Simulation summary

At the GGA-PBE level, alpha-Ti (P63/mmc) shows a volume of 17 Å³ per atom. Measurements on it find a volume of 17.64 Å³/atom (diffraction).